First-principles data

At the optPBE-vdW level, trigonal Sn$_{2}$TaTi$_{3}$ (P$\bar{3}$m1, #164) shows an average volume per atom of 18.5 Å³/atom.
According to PET-OMAD-S (machine-learned potential), monoclinic RuPSe (P2$_{1}$/c, #14) has a formation energy of -0.54 eV per atom.
According to PET-OMAD-S (machine-learned potential), rhombohedral CdCN$_{2}$ (R$\bar{3}$m, #166) has an average κ$_{L}$ at room temperature of 4.763 W/(m·K), a basal-plane (⊥ c) lattice thermal conductivity at room temperature of 4.482 W/(m·K), a lattice thermal conductivity parallel to c (300 K) of 5.327 W/(m·K) and an isotropic average of the lattice thermal conductivity tensor at room temperature in the absence of isotopic disorder of 4.795 W/(m·K).
According to HSE06 hybrid DFT, orthorhombic Rh$_{3}$Ru$_{3}$MoW (Amm2, #38) has a calculated E$_{gap}$ of 0.00 eV.
At the DFT-LDA level, MnTe2 (P-3m1) shows a bulk modulus B of 45 GPa. When MnTe2 (Pa-3) is measured, the bulk modulus is 34.6 GPa (high-pressure neutron powder diffraction).
According to vdW-DF3-opt2, beta-Y2Si2O7 (C2/m) (+0.75% biaxial strain in the (100) plane) has a strain-induced change in total energy of 0.789 meV per atom and an average in-plane stress (tensile positive) of 1.382 GPa.
According to DFT (PBEsol), Fr2TlIn3Cl6 (Amm2) (remark: doubtful: the cell and its end members may not have kept one structure) has an E$_{mix}$ (ref. FrTl$_{2}$Cl$_{3}$ and FrIn$_{2}$Cl$_{3}$, both I4/mmm) of -7.011 meV per atom.
According to r2SCAN meta-GGA, hexagonal Mg$_{3}$BN$_{3}$ has a lowest optical-branch frequency at the BZ center (negative for an imaginary mode) of 52.60 cm⁻¹, a direction-averaged optical dielectric constant of 3.836 and a polarization-averaged long-wavelength refractive index of 1.958.